First-principles data

tetragonal ordered InAs0.5P0.5 in P-4m2, (001) biaxial strain, ε = -1.2%
functional: GFN1-xTB (tight binding)
lowest optical phonon at the zone centre (negative if imaginary): 29.71 cm⁻¹

SnGe2Se3 in Cm
functional: GW (G₀W₀@PBE)
remark: doubtful: the step to a band edge, which was taken from another method's bands, may not hold here
calculated band gap: 0.16 eV

rhombohedral ordered In0.4Ga0.6P in R3m
functional: HSE06+D3(BJ)
calculated smallest direct gap: 1.683 eV
observed: In0.4Ga0.6P (alloy, F-43m): optical gap = 1.85 eV (continuous film 3-3.5 nm thick on GaP(111), made by In ion implantation and annealing, optical absorption edge extrapolation)

monoclinic C4HfMoTi2 in P2/m, +2.4% [001] uniaxial strain
functional: GGA-PBEsol
calculated band gap: 0.00 eV

tetragonal Ge2InO6Ta in P4/mmm
functional: GGA-PBE
lowest optical phonon at the zone centre (negative if imaginary): -287.0 cm⁻¹

ferrite (iron), (001) biaxial strain, ε = +1%
functional: DFT-LDA
density of states within about 0.2 eV of the Fermi level: 1.041 states/eV per atom
mean Fermi velocity: 4.157 10⁵ m/s
spin polarisation near the Fermi level: 31.32 %
largest spin moment on one atom: 1.935 μB
energy relative to the unstrained cell: 2.070 meV/atom
mean in-plane stress, positive in tension: 3.416 GPa
observed: unstrained Fe (Im-3m): ordered moment = 2.2 μB (for Fe, neutron scattering)

BiSb3Te6, 2D slab
functional: HSE06@PBE
calculated band gap: 1.11 eV

L12 ScGa3 in Pm-3m
functional: r²SCAN
remark: without LO-TO splitting
highest zone-center phonon frequency: 254 cm⁻¹

tetragonal copper gallium telluride (CuGaTe2) in I41/amd
functional: GGA-PBEsol
density of states within about 0.2 eV of the Fermi level: 0.519 states/eV per atom
shear modulus (Hill average): 32.86 GPa
Young's modulus (Hill average): 85.30 GPa
energy relative to the I-42d structure: 152.0 meV/atom
Poisson's ratio (Hill average): 0.298
longitudinal speed of sound in a polycrystal: 3.935 km/s
observed: CuGaTe2 (I-42d): longitudinal speed of sound = 3.98 km/s (roughly, by ultrasonic pulses); CuGaTe2 (chalcopyrite, I-42d): Young's modulus = 60.4 GPa (ultrasound)

tetragonal scandium tantalate (ScTaO4) in I-4m2
functional: DFT-LDA
hole mass (harmonic mean over directions): 1.642 m_e
shear modulus (Hill average): 56.48 GPa
Young's modulus (Hill average): 154.0 GPa
elastic constant C11: 427.9 GPa
elastic constant C12: 107.2 GPa

orthorhombic AsBC2 in Pmm2, (100) biaxial strain, ε = +2%
functional: GGA-PBEsol
lattice constant a: 2.915 Å
lattice constant b: 2.997 Å
lattice constant c: 4.346 Å
density: 4.799 g/cm³
mean distance to the nearest neighbour: 1.773 Å
shortest distance from B to its first shell of neighbours: 1.717 Å

CdZn3O4 in Pm, -3% biaxial strain in the (001) plane
functional: r²SCAN
remark: doubtful: it includes the strain energy of another functional's geometry
energy relative to the unstrained cell: -2.169 meV/atom

YFeO3 in P63/mmc, no spin
functional: HSEsol
calculated band gap: 0.00 eV
observed: YFeO3 (Pnma): band gap = 2.6 eV

RuNi3Si4 in Pm, +1% biaxial strain in the (001) plane
functional: GGA-PBE
density of states within about 0.2 eV of the Fermi level: 0.238 states/eV per atom
energy relative to the unstrained cell: 2.388 meV/atom
mean in-plane stress, positive in tension: 2.964 GPa

Sn4CuAu3 in P-3m1, -1% biaxial strain in the (0001) plane
functional: PW91
density of states at the Fermi level: 0.347 states/eV per atom

monoclinic O7ScSi2Y in C2
functional: SevenNet-l3i5 (machine-learned potential)
lowest optical phonon at the zone centre (negative if imaginary): 122.0 cm⁻¹

monoclinic NiSi4Ti3 in Pm, -0.75% [001] uniaxial strain
functional: DFT-LDA
volume: 13.4 Å³ per atom

rhombohedral ordered W0.75Mo0.25O3 in R-3
functional: revPBE
calculated band gap: 0.47 eV

cubic Ca2LiO6Re in Fm-3m
functional: MACE-MPA-0 (machine-learned potential)
formation energy: -2.38 eV per atom

HfTiN in Cmmm, +1.5% biaxial strain in the (001) plane
functional: GGA-PBEsol
density of states within about 0.2 eV of the Fermi level: 0.457 states/eV per atom
energy relative to the unstrained cell: 8.193 meV/atom
mean in-plane stress, positive in tension: 6.462 GPa

hexagonal AgAsBe in P63/mmc
functional: PET-MAD-S 1.6 (machine-learned potential)
lowest optical phonon at the zone centre (negative if imaginary): -61.08 cm⁻¹

wurtzite beryllium sulfide in P63mc
functional: HSE06@PBE
calculated smallest direct gap: 6.265 eV

Ge3Si3N8 in P-6
functional: DFT-LDA
mean electron effective mass: 0.37 electron masses

ZnTe in P6422
functional: GGA-PBEsol
lattice constant a: 4.266 Å
lattice constant c: 9.575 Å
density: 6.371 g/cm³
mean distance to the nearest neighbour: 2.664 Å
shortest distance from Te to its first shell of neighbours: 2.664 Å
longest distance from Te to its first shell of neighbours: 2.664 Å
observed: ZnTe (cubic, F-43m): density = 5.636 g/cm³ (single crystal, 298 K)